Simulation summary

formula  space group  system  functional  remark  result  lab value
CaWO₃  R3̄c, rhombohedral  -  DFT-r2SCAN  -  density of states within about 0.2 eV of the Fermi level 0.430 states/eV per atom  -
rhombohedral BTO  -  +2.25% strain along the [112̄0] axis, no transverse cell relaxation  optB86b-vdW  -  calculated band gap 2.31 eV  unstrained BaTiO3 (P4mm): band gap 3.1 eV (single crystal)
BaSrW₂O₈  I4̄m2, tetragonal  -  LDA+U  -  mean electronic relative permittivity 3.188; long-wavelength refractive index (mean over directions) 1.786; birefringence (extraordinary less ordinary index) 0.104  -
NiPd₂In₃  P3̄m1, trigonal  same cell size and shape as Pd₂PtIn₃  DFT-r2SCAN  -  density of states within about 0.2 eV of the Fermi level 0.397 states/eV per atom  -
Ni₂CuAl₃  Cmmm, orthorhombic  at 20 gigapascals  r2SCAN+rVV10  -  volume 10.9 Å³/atom  -
AlAsS₄  I4̄, tetragonal  -  optB88-vdW  doubtful: it includes the strain energy of another functional's geometry  energy of formation -0.56 eV/atom  -
TiIrCoAl  F4̄3m, cubic  at 8 gigapascals  MS-PBEl  -  volume 13.0 Å³/atom  -
TiCd₂  P6/mmm, hexagonal  -  DFT-PBEsol  -  longitudinal speed of sound in a polycrystal 4.455 km/s; transverse speed of sound in a polycrystal 2.441 km/s; elastic Debye temperature 304.8 K  -
BeCd2ZnSe4  R3m  -  DFT-PBEsol  -  energy of formation -0.57 eV/atom  -
Mg₄VPAs₆  Cm, monoclinic  -  PET-OMAD-S (machine-learned potential)  -  volume 24.5 Å³/atom  -
Mg₄PdGa  I422, tetragonal  -  DFT-r2SCAN  -  density 3.948 g/cm³; mean distance to the nearest neighbour 2.739 Å; lattice constant a 6.646 Å; lattice constant c 5.206 Å; mean distance from the Ga site to its 10 nearest neighbours 2.766 Å  -
L12 Mn₃Pt  Pm3̄m, cubic  -  DFT-r2SCAN  -  volume 15.2 Å³/atom  volume 14.08 Å³/atom (diffraction)